According to HSE06, FeNbTa (Fmmm) has a calculated E_g of 0.00 eV.
According to rigid-ion Morse (force field), SnGeO4 (Cmmm) has a volume per atom of 10.6 A^3/atom.
According to r²SCAN, CsRbCd2SbBi (Pmm2) (1 + 1 superlattice) has a formation energy of -0.47 eV atom⁻¹.
At the PBEsol level, Ta8MnFeP2 (P422) (1 + 1 superlattice) shows a net magnetic moment μ of 0.08 Bohr magnetons per atom.
Experiment gives TiSi2 (Fddd) a = 4.8, b = 8.268, c = 8.552 Å (diffraction, on the paper's own axes) and a density of 4.13 g/cm³ (pycnometry). At the r²SCAN level, C54-TiSi2 shows a lattice parameter along the a axis of 4.776 Å, a unit-cell parameter b of 8.226 Å, a c-axis length of 8.528 Å, a density of 4.125 g/cm^3, a mean nearest-neighbor separation of 2.529 Å and an average distance from Ti to its 10 nearest neighbors of 2.669 Å.
At the SevenNet-l3i5 (machine-learned potential) level, Ni2ZrGe2 (I4/mmm) shows a volume per atom of 15.1 A^3/atom.
At the AM05 level, CrV5 (Cmmm) (remark: doubtful: it includes the strain energy of another functional's geometry) shows a formation energy of -0.02 eV atom⁻¹.
According to PET-OMAD-S (machine-learned potential), AuAgCa4N2 (C2/m) (2 + 2 superlattice) has an incompressibility of 57 GPa.
According to PET-OMat-S (machine-learned potential), TiZrNi2 (C2/m) (2 + 2 superlattice) has an incompressibility of 141 GPa.
According to r²SCAN, AlZnAuCuSc4 (R3m) (1 + 1 superlattice) has a formation energy of -0.51 eV atom⁻¹.
According to HISS, a sheet of PbSnSe2 (two layers, turned 180°, Pb over Sn) has a N(E) within ~0.2 eV of E_F of 0.243 states/eV per atom.
At the r²SCAN level, AuAg (Pmma) (3 + 3 superlattice) shows an incompressibility of 124 GPa.
At the r²SCAN level, NiTa2ZrSi4 (Pm) shows a formation energy of -0.45 eV atom⁻¹.
According to LDA, Cu5Mn (Amm2) (remark: not the ground state) has a net magnetic moment μ of 0.61 Bohr magnetons per atom.
At the PBEsol level, Al5Ru3Co3Ge (Cmmm) (2 + 2 superlattice) shows a density of 7.689 g/cm^3, a mean nearest-neighbor separation of 2.498 Å, a lattice parameter along the a axis of 4.134 Å, a unit-cell parameter b of 12.40 Å, a c-axis length of 11.59 Å and an average distance from Co to its 8 nearest neighbors of 2.498 Å.
At the SevenNet-0 (machine-learned potential) level, Sc3GeS2 (Immm) shows an incompressibility of 84 GPa.